* CuCNS (space group P6_3mc, #186), under uniaxial strain of -2.4% in the [1-100] direction, other dimensions fixed: PBEsol (remark: without LO-TO splitting) ω_max(Γ) 2203 1/cm [lab value: unstrained CuCNS (3-layer polytype, R3m): highest zone-centre phonon 2173 cm⁻¹ (powder, Raman)]